Compound & Space group & Case & experiment & Method & Result \\
\hline
Bi & P6/mmm & - & Bi (R-3m): volume = 34.99 Å³/atom (4 K, diffraction) & r2SCAN & volume per atom 33.1 A^3/atom \\
AlZn$_2$O$_2$N & Imm2 & - & - & HSE06 & calculated E$_g$ 1.79 eV \\
Sn$_2$Pd$_3$Ca & C2/m & (001) facet & - & r2SCAN & surface energy γ 1.02 J m⁻² \\
KGaSi2S6 & P1 & - & - & derived from HSE06, and from the study of self-trapping (r²SCAN, with the carrier's self-interaction removed), with any spin-orbit correction & calculated separation of the self-trapped hole level from the CBM (any SOC correction included in the gap) 3.20 eV \\
Mg4OF6 & P42/nmc & - & - & TASK & calculated TASK band gap indirectness (E$_{dir}$ − E$_g$) 0.04 eV \\
TaZrN$_3$ & Pnma & (100) facet & - & r2SCAN & adsorption energy of intact H$_2$ (r²SCAN) -0.12 eV \\
In$_3$Ag$_4$Na$_2$ & P$\bar{3}$m1 & (10$\bar{1}$3) facet & - & r2SCAN & surface energy γ 0.50 J m⁻² \\
Mg2GaSbN4 & Pmn21 & interstitial As & - & r²SCAN, against HSE06's band edges & donor level below the CBM 0.93 eV; depth ΔE of the deepest defect level from the closer of E$_c$ and E$_v$ 1.23 eV \\
Zr$_4$BN$_3$ & Pm$\bar{3}$m & - & - & r2SCAN & volume per atom 12.6 A^3/atom \\
MgGe$_{64}$ & P$\bar{4}$3m & - & - & r²SCAN+rVV10 & shear modulus G 36 GPa; tensile modulus 92 GPa \\
In$_2$Mg$_2$Sr & I4/mmm & - & - & RPBE & OH adsorption energy using the revised PBE functional of Hammer, Hansen and Nørskov -1.15 eV; DFT (RPBE) adsorption energy for Cl* -1.83 eV; E$_{ads}$(Cl) − E$_{ads}$(OH) (RPBE) -0.678 eV \\
ZrAg$_2$Cs$_2$Te$_4$ & C222 & - & - & G₀W₀@r²SCAN & calculated E$_g$,dir − E$_g$ (G0W0, no excitonic effects) 0.36 eV \\